DFT results

[MACE-MPA-0 (machine-learned potential)] CdZn3O4 [P-4m2]: V/N = 13.4 A^3/atom
[GGA-PBEsol] Cd3S2Se2Zn [#160], +3% biaxial strain in (11-20), no Poisson relaxation: ⟨dNN⟩ = 2.533 Å, shortest center-to-vertex distance in the Se coordination polyhedron = 2.640 Å, distance from Se to its farthest first-shell neighbor = 2.689 Å
[non-SCC DFTB (tight binding)] α-quartz O2Si [#154], +2.4% isotropic strain within the (0001) plane: V/N = 12.9 A^3/atom [experimental value: unstrained O2Si (P3221): volume = 12.54 Å³/atom (diffraction)]
[WC] CaMn4O8 [#166]: V/N = 11.6 A^3/atom
[r2SCAN meta-GGA] MoReS3Se, ultrathin sheet (remark: doubtful): electron work function = 4.73 eV
[HSE06@PBE] O6Si2Sn [#5], -0.75% isotropic strain within the (001) plane: computed VBM–CBM gap = 5.24 eV
[GGA-PBEsol] ScInN2 [R-3m], -0.8% biaxial strain in the (0001) plane: minimum optical phonon frequency ω_min at the Γ point (imaginary modes negative) = 135.8 cm^-1, mean high-frequency relative permittivity = 9.027, zero-frequency electronic refractive index (directional average) = 3.004
[GGA-PBE] Ca2GaMn2 [#15]: net magnetic moment μ = 0.00 Bohr magnetons per atom